Crystal; Symmetry; Case; Functional; Result; expt.
ordered Cd0.75Zn0.25Se; P-4m2; -; GW (G0W0@PBEsol); calculated lowest direct bandgap 1.308 eV; -
HgIn4As4O; R3m; -; HISS; calculated lowest direct bandgap 0.171 eV; -
CaMg2NBi; P4/mmm; lattice fixed to that of CaMg2NSb; MN15; "calculated lowest direct bandgap 1.753 eV; median optical excitation energy 5.343 eV"; -
beta-NaFeO2-type magnesium silicon nitride; -; +1.2% axial strain in the [100] direction; hybrid DFT (HSE06); calculated lowest direct bandgap 5.921 eV; MgSiN2 (Pna21): smallest direct gap 6.35 eV (film, optical transmittance)
LiBaBO3; C2/m; -; hybrid DFT (HSE06); "calculated lowest direct bandgap 5.809 eV; hole conductivity effective mass (directional harmonic mean) 3.118 m0"; -
Sr2CaTe3; P-3m1; -; HLE17; calculated lowest direct bandgap 3.215 eV; -
PbTiF6; Fm-3m; -; hybrid DFT (HSE06); calculated lowest direct bandgap 5.414 eV; -
indium nitride; F-43m; -1.2% axial strain in the [111] direction; hybrid DFT (HSE06); calculated lowest direct bandgap 0.463 eV; unstrained InN (zincblende, F-43m): band gap 0.61 eV (direct)